Simulation summary

Crystal  Space group  Case  Theory  Remark  Result  observed
L12 NiPt3  Pm-3m  Zn substituting for Pt, 16.7% Zn  LDA  -  N(E) within ~0.4 eV of E_F 1.101 states/eV per atom; electron spin polarization in an energy window around E_F -17.26 %; largest on-site spin moment 0.530 Bohr magnetons  -
FeCo2  -  (0001) film, about 12 Å thick ({111} on the underlying cubic axes)  PBE  -  E_vac − E_F 4.92 eV  -
Ga5AlAs4Sb2  P1  neutral As vacancy (site 2 of 4), 24-atom cell, from the pure elements  rSCAN  doubtful: it includes the strain energy of another functional's geometry  E_form 2.88 eV  -
ilmenite-type MgGeO3  R-3  (0001) surface, 4.6 Å film  LDA  doubtful: it includes the strain energy of another functional's geometry  surface formation energy 1.34 J/m^2  -
ZrPtSe₃Te  No. 156  -  PBEsol  -  N(E) within ~0.4 eV of E_F 0.247 states/eV per atom  -
BaMnGe  No. 129  -  LDA  doubtful: this method may have relaxed the cell to another structure than the given one  a 3.945 angstrom; unit-cell edge length c 10.00 angstrom; volumetric mass density 5.651 g cm⁻³; average nearest-neighbour interatomic distance 2.676 angstrom; shortest interatomic distance d_min 2.383 angstrom  a = 4.5, c = 7.92 Å (diffraction)
Bi₃Sb₃Se₄S₂  No. 156  neutral selenium vacancy (V_Se) (site 1 of 4), 36-atom cell, from the pure elements  LDA  doubtful: it includes the strain energy of another functional's geometry  E_form 2.21 eV  -
TiSnS₄  No. 10  niobium incorporated on the titanium sublattice (Nb_Ti), 1 in 4  r2SCAN  -  N(E) within ~0.4 eV of E_F 0.155 states/eV per atom  -